CdPbCs₂Se₄ (No. 5) was studied in DFT (r2SCAN), where its volume equals 39 Å³/atom.
NbTaAg₂Te₅ (No. 2) was studied in r2SCAN+rVV10, where its volume equals 26 Å³/atom.
Within DFT (r2SCAN), Tl₅Au₂Tc (No. 150) is found to have a volume of 26 Å³/atom.
Within DFT (r2SCAN), inverse Heusler GaMnTi₂ is found to have a volume of 15 Å³/atom.
Within DFT (r2SCAN), InTaN (P-3m1) is found to have a volume of 17 Å³/atom.
Within DFT (r2SCAN), TiLa₂O₅ (No. 12) is found to have a volume of 15 Å³/atom. Experiment gives TiLa2O5 (Pnma) a volume of 15.32 Å³/atom (diffraction).
Within DFT (r2SCAN), Zn₄Te₃Se (No. 121) is found to have a volume of 27 Å³/atom.
Al₂BeGe₂As₄ (No. 1) was studied in r2SCAN+rVV10, where its volume equals 21 Å³/atom.